Simulation summary

## NiPd (Pm3̄m, #221)
GGA-PBE results
density: 10.29 g/cm³
mean distance to the nearest neighbour: 2.586 Å
lattice constant a: 2.987 Å
mean distance from the Pd site to its 8 nearest neighbours: 2.586 Å

## lithium magnesium nitride (P4₂/mmc, #131)
GGA-PBEsol results
highest zone-centre vibration of the computed cell: 635.9 cm⁻¹

## RuCo₃NiSi₁₀ (Cm, #8)
PET-OMat-S (machine-learned potential) results
lowest optical phonon at the zone centre (negative if imaginary): 83.79 cm⁻¹

## Ba₂TiTaO₆ (P4/mmm, #123), -1% biaxial strain in the (001) plane
r²SCAN results
density of states within about 0.2 eV of the Fermi level: 0.217 states/eV per atom

## CoSbS (P213), -1.6% biaxial strain in the (001) plane
MACE-MPA-0+D3(BJ) (machine-learned potential) results
volume: 15.8 Å³/atom
experiment: unstrained CoSbS (Pmn21): volume 17.15 Å³/atom (diffraction)

## Si₂GeN₄ (P2₁/m, #11), -1% uniaxial strain along [100]
HSE06@PBE results
calculated band gap: 5.37 eV

## LaHgAl₃ (I4mm, #107)
SevenNet-0 (machine-learned potential) results
lowest optical phonon at the zone centre (negative if imaginary): 46.77 cm⁻¹

## indium monoselenide (I4/mcm, #140)
MACE-MPA-0 (machine-learned potential) results
lowest optical phonon at the zone centre (negative if imaginary): -32.35 cm⁻¹

## NiIn₄ (Ccce, #68), +1% biaxial strain in the (001) plane
GGA-PBE results
longest distance from In to its first shell of neighbours: 3.173 Å

## L12 Ni₃Ge
LDA results
volume: 10.7 Å³/atom

## Cd4ZnS2Se3 (Imm2)
PET-OMat-S+D3(BJ) (machine-learned potential) results
volume: 25.9 Å³/atom

## NiZnSn₂ (P3̄m1, #164)
LDA results
volume: 18.1 Å³/atom